First-principles data

SCAN run on Sb2MnFeO6 [No. 146] (remark: not the ground state) finished: magnetization M = 0.79 μB per atom
HSE06@PBE run on ordered GeSe0.5Te0.5, 2D sheet, under an in-plane biaxial strain of +1% finished: theoretical lowest direct bandgap = 1.071 eV
DFT-PBE run on AuIrNdSi3 [No. 187] finished: volume = 17.6 A^3/atom
SevenNet-0 (machine-learned potential) run on V4GaTe8 [F-43m] finished: wavenumber of the lowest-lying optical phonon at the Brillouin zone centre (negative if imaginary) = 60.05 cm⁻¹
DFT-PBEsol run on Pd10YNa [No. 191], uniaxially strained by +0.8% along [0001] finished: electronic density of states near the Fermi level (within about 0.4 eV) = 0.826 states/eV per atom, energy relative to the unstrained structure = 0.700 meV/atom, uniaxial stress (tension positive) = 1.630 GPa
GW (G₀W₀@PBE) run on AlYN2 [No. 123] finished: theoretical lowest direct bandgap = 0.816 eV
PET-OMat-S (machine-learned potential) run on ZrTiSi4 [F222] finished: volume = 15.5 A^3/atom
DFT-PBEsol run on SrSbSe2Br, sheet finished: vacuum work function = 4.72 eV
DFT-PBEsol run on PbRuTi [No. 189], at 2 GPa finished: volume = 17.9 A^3/atom
DFT-PBEsol run on Na3N [P6/mmm], +3.38% shear strain between [0001] and [1-100] finished: energy relative to the unstrained structure = 0.694 meV/atom, shear stress τ = 0.329 GPa
r2SCAN+D3(BJ)-ATM run on Li4AsH [I41/a], -1.5% uniaxial strain along [001] (remark: without LO-TO splitting) finished: top zone-centre optical mode = 964 cm⁻¹
DFT-PBE run on Cu2NF [No. 115], biaxial ε∥ = -1.6%, (001) plane finished: strain perpendicular to the (001) plane = 1.165 %
DFT (LDA) run on ZnCdMg2S4 [No. 121], biaxial ε∥ = -2.4%, (001) plane finished: volume = 21.5 A^3/atom
EAM (force field) run on L10 AgAu [No. 123], +1% (100) biaxial strain, out-of-plane dimension fixed (remark: without LO-TO splitting) finished: top zone-centre optical mode = 148 cm⁻¹
SevenNet-l3i5 (machine-learned potential) run on MnTe [No. 194], biaxial ε∥ = -1%, (0001) plane (remark: doubtful: it relaxed to a cell whose proportions differ from the given one's by over 8%) finished: volume = 22.6 A^3/atom [experimental value: unstrained MnTe (Fm-3m): volume = 26.73 Å³/atom (diffraction)]
r2SCAN+D4 run on MgNaSb [No. 129] finished: volume = 27.0 A^3/atom [experimental value: volume = 27.57 Å³/atom (diffraction)]
MACE-MPA-0 (machine-learned potential) run on Pt5La [No. 191] finished: volume = 19.1 A^3/atom [experimental value: volume = 18.42 Å³/atom (diffraction)]
CHGNet 0.3.0 (machine-learned potential) run on Zn2Li2PAs [No. 160], biaxial ε∥ = +3.6%, (0001) plane finished: energy relative to the unstrained structure = 8.506 meV/atom, average in-plane stress (tensile positive) = 2.241 GPa
DFT (LDA) run on AlGaAsSb [No. 156] (remark: without LO-TO splitting) finished: top zone-centre optical mode = 330 cm⁻¹
DFT-PBE run on W5GeSi9 [Fmm2], -2.4% uniaxial strain along [010], other dimensions held finished: mean nearest-neighbour distance = 2.581 Å, smallest first-neighbour distance of tungsten = 2.565 Å, maximum first-shell bond length around tungsten = 2.670 Å
PW91 run on HfWO5 [Pmn21] finished: effective mass of electrons = 0.75 mₑ
GLLB-SC run on YAgCs2Cl6 [No. 225] finished: theoretical band gap Eg = 6.44 eV
MEAM (force field) run on osbornite (TiN), biaxial ε∥ = +3%, (110) plane finished: volume = 10.0 A^3/atom [experimental value: unstrained TiN (Fm-3m): volume = 9.49 Å³/atom (diffraction)]
PET-OMAD-S (machine-learned potential) run on Ti3Si5C8 [No. 81] finished: ΔHf = -0.08 eV atom⁻¹
DFT-PBE run on ZrCaO3 [No. 8] finished: ΔHf = -3.22 eV atom⁻¹ [experimental value: ZrCaO3 (perovskite, Pnma): formation enthalpy = -1766.9 kJ/mol, or -3.6625 eV/atom (298.15 K)]
PET-OMat-S (machine-learned potential) run on HfTaSi [No. 153] finished: volume = 17.8 A^3/atom
rSCAN run on Co6MgGe3Si3 [No. 187], at 3 GPa finished: electronic density of states near the Fermi level (within about 0.4 eV) = 0.428 states/eV per atom
rSCAN run on SrCaTi2O6 [I4mm] finished: theoretical band gap Eg = 2.39 eV
SevenNet-0 (machine-learned potential) run on R-Nb2O5 [C2/m], -1% biaxial strain in the (001) plane finished: volume = 14.5 A^3/atom [experimental value: unstrained Nb2O5 (C2/m): volume = 14.64 Å³/atom (diffraction)]
DFT-PBE run on Ti2VHfO8 [No. 35] finished: magnetization M = 0.08 μB per atom
DFT-PBE run on AuInO [No. 67], biaxial ε∥ = -1.5%, (001) plane finished: lattice parameter a = 6.307 Å, b lattice parameter = 8.343 Å, unit-cell parameter c = 4.900 Å, D_calc = 8.444 g/cm^3, mean nearest-neighbour distance = 2.152 Å, smallest first-neighbour distance of indium = 2.390 Å
LAK run on InPdY2Ge4 [No. 123] (remark: doubtful: it includes the strain energy of another functional's geometry) finished: ΔHf = -0.35 eV atom⁻¹